{"formula": "Al3PSb2", "sg": "I-4m2", "case": "sheared by +2.25% between the [001] and [100] axes", "xc": "GGA-PBEsol", "softest optical mode frequency at q = 0 (negative if unstable) [cm^-1]": 57.99, "lattice thermal conductivity (κ_xx + κ_yy + κ_zz)/3 at 300 K [W/m·K]": 21.07, "phonon thermal conductivity perpendicular to the c-axis at 300 K [W/m·K]": 24.02, "direction-averaged lattice contribution to the thermal conductivity at 300 K with every element isotopically pure [W/m·K]": 21.36}
{"formula": "rock salt CaO", "case": "uniaxial ε_[111] = +1.6%, ε_⊥ = 0", "xc": "GW (G0W0@PBE)", "calculated E_g^dir [eV]": 6.369, "measured": "unstrained CaO (NaCl structure, Fm-3m): smallest direct gap = 6.88 eV (2 K, at X)"}
{"formula": "Cs2SnI6 (cesium tin iodide)", "sg": "Fm-3m", "xc": "optB88-vdW", "volume [Å^3/atom]": 45.4, "measured": "volume = 43.67 Å³/atom (293 K, diffraction)"}
{"formula": "vacancy-ordered double perovskite TiRb2Cl6", "sg": "Fm-3m", "xc": "GGA-PBEsol", "remark": "without LO-TO splitting", "top zone-centre optical mode [cm^-1]": 330}